Computed values

Formula	Symmetry	System	Theory	Remark	Calculated band gap [eV]	observed
Al2B3N5	C2, no. 5	-	GW (G0W0 from PBE)	-	4.7	-
CN2Zr3	C2/m, no. 12	lattice parameters set to Ti3CN2 values	LAK	-	0.0	-
CaO2Sn	P4mm, no. 99	-	PBE0@PBE	-	2.8	-
β-NiZn	Pm-3m	-	optB88-vdW	-	0.0	-
indium gallium zinc oxide	R3m, no. 160	-	HSE03	-	2.6	InGaZnO4 (R-3m): band gap 3.27 eV (powder, optical gap)
AlGa2Sb3	P3m1, no. 156	-	WC	-	0.2	-
zirconium(IV) oxide	P42/nmc, no. 137	-2.4% biaxial strain parallel to (110)	GW (G0W0 from PBE)	-	5.3	unstrained ZrO2 (tetragonal, P42/nmc): band gap 5.8 eV
CdZnSn2O6	R3	+1.12% shear strain between [1-100] and [0001]	HSE06@PBE	-	3.0	-
Ga2AlPAs2	Imm2	+1% biaxial strain in the (001) plane	HSE06@PBE	-	1.7	-
Pt3Ge	Fm-3m	at 15 GPa	DFT-r2SCAN	-	0.0	-
Ca3Ru2S7	C2/m, no. 12	pressure: 1 GPa	DFT (LDA)	-	0.0	-
ThRu2Pb2	I4/mmm	-	DFT-PBEsol	-	0.0	-
ditantalum pentoxide	Cmmm, no. 65	-	DFT-HSE06	-	3.5	Ta2O5 (phase not stated): band gap 3.9 eV
cadmium monoxide	P4/nmm, no. 129	-	HSEsol	-	0.0	CdO (rock-salt, Fm-3m): band gap 0.8 eV (298 K, indirect)
CuOScTe	Pmm2, no. 25	(001) biaxial strain, ε_∥ = +3%, ε_⊥ = 0	DFT-PBE	-	0.0	-
As2Ge2Te5	P-3m1, no. 164	pressure: 0.5 GPa	GW (G0W0 from PBE)	doubtful: the step to a band edge, which was taken from another method's bands, may not hold here	0.3	-